r2SCAN run on La12Ni6Bi intermetallic [Im-3, no. 204] finished: interband ε2 (0.5 eV) = 75, interband ε2 (0.75 eV) = 53, interband ε2 (1 eV) = 42, interband ε2 (1.25 eV) = 33, interband ε2 (1.5 eV) = 24, interband ε2 (2 eV) = 16
r2SCAN run on Ti2Ni4GaAl intermetallic [P-3m1, no. 164] finished: reflectance (450 nm) = 53 %, reflectance (550 nm) = 56 %, reflectance (633 nm) = 55 %, reflectance (650 nm) = 55 %
r2SCAN with spin–orbit coupling run on AsS5F [P1, no. 1] finished: valence spin splitting = 0.00 meV, valence spin splitting coefficient α = 0.12 eV Å, conduction spin splitting = 0.00 meV
r2SCAN run on Ni2Rh9Pt intermetallic [P4/mmm, no. 123] finished: nearest neighbours (Rh–Rh) = 2.64 Å, nearest neighbours (Ni–Rh) = 2.65 Å, nearest neighbours (Rh–Pt) = 2.67 Å
r2SCAN+U run on K2MnVCl6 (potassium manganese vanadium chloride) [P21/c, no. 14] finished: field gradient Vzz (K) = 0.66 ×10²¹ V/m², field gradient's asymmetry (K) = 0.87, quadrupole coupling size (K) = 0.965 MHz, highest NQR line (K) = 0.540 MHz, field gradient Vzz (Mn) = 0.164 ×10²¹ V/m², field gradient's asymmetry (Mn) = 0.68
r2SCAN+rVV10 run on antimony selenobromide (SbSeBr) [Pnma, no. 62] finished: energy above hull = 0.0 meV/atom, cohesive energy = 2.82 eV/atom, density = 5.37 g/cm³, formation energy with spin-orbit coupling = -0.484 eV/atom; vs experimental value: density 5.57 g/cm³ (298 K, X-ray)
r2SCAN+rVV10 run on Ba2MnSnSe5 [Cmc21] finished: electrons per atom (filled shells, Sn 5p) = 2.1, electrons per atom (filled shells, Se 4p) = 5.0, band centre from the Fermi level (filled shells, Se 4p) = -2.76 eV
r2SCAN run on Sr2MgRh4P3 (strontium magnesium rhodium phosphide) [P-4m2, no. 115] finished: colour CIELAB (L*) = 78, colour CIELAB (a*) = -4, colour CIELAB (b*) = 6, colour CIELAB (C*) = 7
r2SCAN+U run on Zn2Mn(PO4)2 [P-1, no. 2] finished: volume = 11.4 Å³ per atom
r2SCAN run on La2Ni3PtSi4 [P-4m2] finished: nearest neighbours (Ni–Si) = 2.36 Å, nearest neighbours (Pt–Si) = 2.43 Å, nearest neighbours (La–Si) = 3.14 Å
r2SCAN run on Na5AmO6 [C2/m] finished: elastic constant (C46) = -2.6 GPa
r2SCAN run on Ni4AlGe3 [Cm] finished: electrons per atom (filled shells, Ni 3d) = 8.9, band centre from the Fermi level (filled shells, Ni 3d) = -2.35 eV, electrons per atom (filled shells, Al 3p) = 2.2, band centre from the Fermi level (filled shells, Al 3p) = -4.31 eV, electrons per atom (filled shells, Ge 4s) = 1.5, band centre from the Fermi level (filled shells, Ge 4s) = -9.23 eV
r2SCAN+U run on Ti5O8 (titanium oxide) [P1, no. 1] finished: effective density of valence states at 300 K = 2.5e+20 per cm³, distance to the next valence band of its spin = 0.03 eV, distance to the valence top of the other spin = 0.22 eV
r2SCAN run on Y3GaSi (yttrium gallium silicide) [Cmmm, no. 65] finished: field gradient Vzz (Ga) = -3.99 ×10²¹ V/m², field gradient's asymmetry (Ga) = 0.43, quadrupole coupling size (Ga) = 16.5 MHz, highest NQR line (Ga) = 8.49 MHz, field gradient Vzz (Si) = 2.88 ×10²¹ V/m², field gradient's asymmetry (Si) = 0.43
r2SCAN+U+rVV10 run on vanadium(III) bromide (VBr3) [C2/c, no. 15] finished: mean spins with what they induce (V) = 2 μB
r2SCAN run on YMg5Pd intermetallic [Cmcm, no. 63] finished: interband ε2 (0.5 eV) = 95, interband ε2 (0.75 eV) = 89, interband ε2 (1 eV) = 59, interband ε2 (1.25 eV) = 41, interband ε2 (1.5 eV) = 28, interband ε2 (2 eV) = 16
r2SCAN run on Zr2P3S [P4mm, no. 99] finished: volume = 17.0 Å³ per atom
r2SCAN run on Sc11Pd4Al9 [Cmmm] finished: volume = 18.9 Å³ per atom
r2SCAN run on La7Pt2Au2 intermetallic [Imm2, no. 44] finished: magnetic moment = 0.10 μB per atom
r2SCAN run on Ta4NiGe [I422] finished: reflectance (450 nm) = 49 %, reflectance (550 nm) = 47 %, reflectance (633 nm) = 51 %, reflectance (650 nm) = 52 %
r2SCAN run on Zr2CuSi (zirconium copper silicide) [P21/m, no. 11] finished: elastic constant (C11) = 268 GPa, elastic constant (C12) = 78.6 GPa, elastic constant (C13) = 87.7 GPa, elastic constant (C22) = 218 GPa, elastic constant (C23) = 119 GPa, elastic constant (C33) = 193 GPa
HSE06 run on C5H4N4O [C2/c] finished: calculated least direct gap = 4.27 eV, calculated band gap with spin-orbit coupling = 3.91 eV
r2SCAN run on Ti5MnIr6 intermetallic [P2/m, no. 10] finished: volume = 14.7 Å³ per atom
r2SCAN run on NiIr3 intermetallic [I4/mmm, no. 139] finished: formation energy = 0.01 eV per atom
r2SCAN run on LaMgAg2Au4 intermetallic [R-3m, no. 166] finished: mean interband ε2 from 800 to 2500 nm = 41
r2SCAN run on Pt6Cu5Al intermetallic [Cmmm, no. 65] finished: shear modulus = 70.1 GPa, Young's modulus = 190 GPa, Poisson ratio = 0.35, density = 15.5 g/cm³, hydrostatic bulk modulus = 214 GPa, universal anisotropy index = 1.5
r2SCAN run on Cs4SrF6 [R-3c] finished: volume = 24.7 Å³ per atom
r2SCAN+rVV10 run on NpO2(SeO3) [P21/m, no. 11] (remark: One compound that might be among its lowest competing phases, Np3O4(SeO3)3 (from the Materials Project, space group Pbca, with 152 atoms in its primitive cell), went uncalculated, so the energy above the hull may be too low) finished: energy above hull = 0.0 meV/atom
r2SCAN run on Hf2Zr2C3 (hafnium zirconium carbide) [C2/m, no. 12] finished: elastic constant (C11) = 360 GPa, elastic constant (C12) = 85.7 GPa, elastic constant (C13) = 99.5 GPa, elastic constant (C22) = 404 GPa, elastic constant (C23) = 84.3 GPa, elastic constant (C33) = 360 GPa
r2SCAN+rVV10 shifted to the HSE06 gap run on Na2Sc2ThTe6 (sodium scandium thorium telluride) [C2/m, no. 12] finished: refractive index at 589 nm (perpendicular to the ab plane) = 2.89, refractive index at 589 nm (along b) = 3.57, refractive index at 589 nm (along a) = 3.63
r2SCAN run on Sr2Ag4Zn3Sn intermetallic [P-4m2, no. 115] finished: field gradient Vzz (Sr) = -1.43 ×10²¹ V/m², field gradient's asymmetry (Sr) = 0.96, quadrupole coupling size (Sr) = 10.5 MHz, highest NQR line (Sr) = 1.62 MHz, field gradient Vzz (Sn) = -11.4 ×10²¹ V/m², field gradient's asymmetry (Sn) = 0.00
r2SCAN run on Ba4IrSn intermetallic [C2/c, no. 15] finished: plasma frequency = 1.61 eV, rms Fermi velocity = 3.16 ×10⁵ m/s, resistivity times mean free path = 67.2 ×10⁻¹⁶ Ω m², lowest plasma frequency = 1.25 eV, highest plasma frequency = 2.09 eV, resistivity times mean free path along best axis = 46.6 ×10⁻¹⁶ Ω m²